Crystal & Space group & Case & lab value & Method & Remark & Result \\
\hline
Bi$_3$SbTe$_6$ & - & nanosheet & - & HSE06 & - & calculated largest gap near E$_F$ 1.250 eV; calculated HOMO-LUMO energy gap ΔE$_{HL}$ 1.250 eV \\
ordered In$_{0.5}$Al$_{0.5}$Sb & P3m1 & - & - & HSE06@PBE & - & calculated largest gap near E$_F$ 1.196 eV; calculated HOMO-LUMO energy gap ΔE$_{HL}$ 1.196 eV \\
ordered Sc$_{0.5}$In$_{0.5}$N & C2/m & substitutional sulfur on the nitrogen site (next to 2 In and 4 Sc), 1 in 16 & - & PBE & - & calculated largest gap near E$_F$ 1.452 eV; calculated HOMO-LUMO energy gap ΔE$_{HL}$ 0.000 eV \\
matlockite-type SrFCl & - & substitutional oxygen on the fluorine site, 12.5% O & - & PBEsol & - & calculated largest gap near E$_F$ 4.852 eV; calculated HOMO-LUMO energy gap ΔE$_{HL}$ 0.186 eV \\
rutile TiO$_2$ & - & substitutional tantalum on the titanium site, 1 in 8 & undoped TiO2 (rutile, P42/mnm): band gap 3.0 eV (bulk) & HSE06 & doubtful: the moment doesn't fit the electron count, so bands are partly filled on this k-mesh & calculated largest gap near E$_F$ 3.304 eV; calculated HOMO-LUMO energy gap ΔE$_{HL}$ 0.000 eV; net spin magnetisation per cell 0.750 μ_B; maximum local spin moment 0.128 μ_B \\
HfZrSi$_2$O$_8$ & I$\bar{4}$m2 & substitutional germanium on the silicon site (site 2 of 2), 1 in 8 & - & HSE06@PBE & - & calculated largest gap near E$_F$ 6.896 eV; calculated HOMO-LUMO energy gap ΔE$_{HL}$ 6.896 eV \\
4H-ZnS & P63mc & P substituting for S (site 1 of 2), 25% P & undoped ZnS (4H, P63mc): band gap 3.85 eV & PBE & - & calculated largest gap near E$_F$ 1.057 eV; calculated HOMO-LUMO energy gap ΔE$_{HL}$ 0.000 eV \\
PbCdBr$_4$ & P2/m & - & - & LDA & - & calculated largest gap near E$_F$ 2.454 eV; calculated HOMO-LUMO energy gap ΔE$_{HL}$ 2.454 eV \\
LiNbO$_2$ & Cmcm & substitutional nitrogen on the oxygen site, under -1% of biaxial strain in the (11-20) plane, 25% N & - & HSE06 & doubtful & calculated largest gap near E$_F$ 1.265 eV; net spin magnetisation per cell 0.389 μ_B; maximum local spin moment 0.250 μ_B \\
MgCdZnO$_3$ & Cm & - & - & PBEsol+U & - & calculated largest gap near E$_F$ 0.903 eV; calculated HOMO-LUMO energy gap ΔE$_{HL}$ 0.903 eV \\
HfZrSnS$_6$ & P3m1 & substitutional lanthanum on the zirconium site, 1 in 4 & - & PBE & - & calculated largest gap near E$_F$ 0.601 eV; calculated HOMO-LUMO energy gap ΔE$_{HL}$ 0.000 eV \\
MoSSe & P$\bar{6}$m2 & - & MoSSe (P3m1): optical gap 1.78 eV (film, 1 layer, 0 K, photoluminescence of the neutral exciton) & HSE06 & - & calculated largest gap near E$_F$ 1.170 eV; calculated HOMO-LUMO energy gap ΔE$_{HL}$ 1.170 eV \\
Li$_4$SrSe$_2$I$_2$ & P4/mmm & neutral missing iodine atom (8-fold site), 36-atom cell & - & r2SCAN & - & calculated largest gap near E$_F$ 1.823 eV; calculated HOMO-LUMO energy gap ΔE$_{HL}$ 0.321 eV \\
double perovskite Ba$_2$ScNbO$_6$ & - & - & - & HSEsol & - & calculated largest gap near E$_F$ 4.205 eV; calculated HOMO-LUMO energy gap ΔE$_{HL}$ 4.205 eV \\
cristobalite-type BPO4 & I-4 & Cd substituting for B, 1 in 5 & - & PBE0 & - & calculated largest gap near E$_F$ 6.945 eV; calculated HOMO-LUMO energy gap ΔE$_{HL}$ 0.000 eV; net spin magnetisation per cell 1 μ_B; maximum local spin moment 0.105 μ_B \\
HfWO$_5$ & Pmc2$_1$ & - & - & HSE06@PBE & - & calculated largest gap near E$_F$ 4.043 eV; calculated HOMO-LUMO energy gap ΔE$_{HL}$ 4.043 eV \\
TiPtGe & I$\bar{4}$m2 & neutral interstitial germanium, under +0.8% of biaxial strain in the (001) plane (on the ordered crystal's own axes), 24-atom cell & - & LDA & - & calculated largest gap near E$_F$ 0.361 eV; calculated HOMO-LUMO energy gap ΔE$_{HL}$ 0.000 eV \\
ordered Ge$_{0.75}$Si$_{0.25}$O$_2$ & C2/m & substitutional bismuth on the germanium site (site 2 of 2), 16.7% Bi & - & HSE06 & doubtful & calculated largest gap near E$_F$ 1.315 eV; net spin magnetisation per cell 0.000 μ_B; maximum local spin moment 0.000 μ_B \\
SiO$_2$ & P1 & - & SiO2 (phase not stated): band gap 9.0 eV (300 K) & PBE0@PBE & - & calculated largest gap near E$_F$ 8.347 eV; calculated HOMO-LUMO energy gap ΔE$_{HL}$ 8.347 eV \\
boehmite (HAlO$_2$) & Cmc2$_1$ & neutral missing aluminum atom, 32-atom cell & - & vdW-DF-C09 & - & calculated largest gap near E$_F$ 5.219 eV; calculated HOMO-LUMO energy gap ΔE$_{HL}$ 0.000 eV \\
ZrSiC$_2$ & P3m1 & neutral zirconium-on-silicon antisite defect (site 1 of 3), 36-atom cell & - & PBE & - & calculated largest gap near E$_F$ 0.639 eV; calculated HOMO-LUMO energy gap ΔE$_{HL}$ 0.639 eV \\
MgF2 & Imma & Bi substituting for Mg, 1 in 8 & undoped MgF2 (P42/mnm): optical gap 11.8 eV (single crystal, approximate one-photon absorption edge) & HSE06@PBE & - & calculated largest gap near E$_F$ 4.887 eV; calculated HOMO-LUMO energy gap ΔE$_{HL}$ 1.918 eV; net spin magnetisation per cell 1 μ_B; maximum local spin moment 0.320 μ_B \\
pyrite-type MgO$_2$ & - & - & MgO2 (Pa-3): optical gap 4.41 eV (nanostructure, UV-Vis absorption) & LDA & - & calculated largest gap near E$_F$ 4.040 eV; calculated HOMO-LUMO energy gap ΔE$_{HL}$ 4.040 eV \\
CdHg$_3$I$_3$Br$_5$ & Pmm2 & - & - & PBE+D3(BJ) & - & calculated largest gap near E$_F$ 1.179 eV; calculated HOMO-LUMO energy gap ΔE$_{HL}$ 1.179 eV \\